{"compound": "InAs", "space_group": "P63/mmc", "method": "PBE+D3(BJ)", "mean atomic volume [Å^3/atom]": 23.1, "measured": "InAs (F-43m): volume = 27.79 Å³/atom (diffraction)"}
{"compound": "MgCdSSe", "space_group": "#25", "method": "PET-OMat-S (machine-learned potential)", "formation energy per atom [eV per atom]": -0.98}
{"compound": "Cr7Ag6O14", "space_group": "R-3", "method": "r2SCAN meta-GGA", "maximum local spin moment [Bohr magnetons]": 2.870}
{"compound": "GeSb2S4", "system": "sheet, +0.5% biaxial strain in its plane", "method": "vdW-DF-cx", "remark": "doubtful", "ionization potential [eV]": 6.01}
{"compound": "post-perovskite calcium iridate", "method": "DFT (PBE)", "unit cell dimension a [angstrom]": 3.215, "lattice parameter b [angstrom]": 9.869, "c-axis lattice parameter [angstrom]": 7.358, "volumetric mass density [g/cm^3]": 7.973, "mean nearest-neighbour (NN) spacing [angstrom]": 2.090, "shortest O–X distance (X in the first shell) [angstrom]": 1.997, "measured": "a = 3.147, b = 9.869, c = 7.302 Å (298 K, diffraction, on the paper's own axes)"}
{"compound": "Mo₄SSe₇", "space_group": "#156", "system": "under biaxial strain of -0.8% in the (0001) plane", "method": "GFN1-xTB (tight binding)", "remark": "doubtful: it relaxed to a cell whose proportions differ from the given one's by over 8%", "effective mass of electrons [m₀]": 0.91}
{"compound": "TiVO₄", "system": "isolated sheet, biaxially strained in plane by -0.8%", "method": "DFT (PBE)", "work function Φ [eV]": 6.39}
{"compound": "zinc-blende gallium arsenide", "system": "ε_biax = +2% in the (001) plane, all other strains zero", "method": "rev-vdW-DF2", "total energy per atom referenced to zero strain [meV per atom]": 7.674, "mean in-plane stress σ_∥ (positive = tensile) [GPa]": 2.553}
{"compound": "In₂AlAsSb₂", "space_group": "#156", "system": "ε_biax = +1.6% in the (0001) plane, all other strains zero", "method": "DFT (PBEsol)", "remark": "doubtful", "mean density of states in a window of roughly ±0.2 eV centred on E_F [states/eV per atom]": 0.048}
{"compound": "InLiO", "space_group": "#123", "system": "under biaxial strain of +4.5% in the (110) plane", "method": "DFT (PBEsol)", "mean atomic volume [Å^3/atom]": 13.8}
{"compound": "zinc oxide", "space_group": "#136", "method": "revPBE", "theoretical minimum direct band gap [eV]": 0.902, "measured": "ZnO (P63mc): band gap = 3.2 eV (300 K)"}
{"compound": "Ca2NH", "space_group": "P-3m1", "system": "+3% shear strain between [11-20] and [1-100]", "method": "PW91", "total energy per atom referenced to zero strain [meV per atom]": 2.134, "shear stress component [GPa]": 1.379}